When Ag2In2TeSe3 in C2 is calculated with DFT-r2SCAN, the volume per atom is 29 A^3/atom.
We ran PET-OMat-S (machine-learned potential) on tetragonal GaCd2KSe4 in I-4 and found that its volume per atom is 31 A^3/atom.
We ran PET-OMAD-S (machine-learned potential) on monoclinic Ca2CN2I2 in C2/m and found that its volume per atom is 25 A^3/atom.
When MgZn5Te6 in P3m1 is calculated with DFT (LDA), the volume per atom is 28 A^3/atom.
When tetragonal In3NaP2Se2 in P-4m2 is calculated with DFT-r2SCAN, the volume per atom is 28 A^3/atom.
In experiments on unstrained ZrN (Fm-3m), the volume is 11.99 Å³/atom (diffraction). When rock-salt ZrN in Fm-3m (+1.2% uniaxial strain along [001]) is calculated with DFT-PBEsol, the volume per atom is 12 A^3/atom.
We ran DFT-PBEsol on Cs3KAu2AsP in Pm (-1% biaxial strain in the (001) plane) and found that its volume per atom is 33 A^3/atom.
When tetragonal NiNbTi in I4mm is calculated with r2SCAN+rVV10, the volume per atom is 15 A^3/atom.
We ran DFT (LDA) on tetragonal CaBaSb2N2 in P-4m2 and found that its volume per atom is 21 A^3/atom.
We ran PBEsol+D3 on rhombohedral LaLiSe2 in R-3m and found that its volume per atom is 24 A^3/atom.
We ran revM06 on SrPbN2 in I-42d and found that its volume per atom is 18 A^3/atom.
In experiments on Nb2SrBa3O9 (P63/mmc), the volume is 16.33 Å³/atom (diffraction). We ran DFT-r2SCAN on trigonal Nb2SrBa3O9 in P-3m1 and found that its volume per atom is 16 A^3/atom.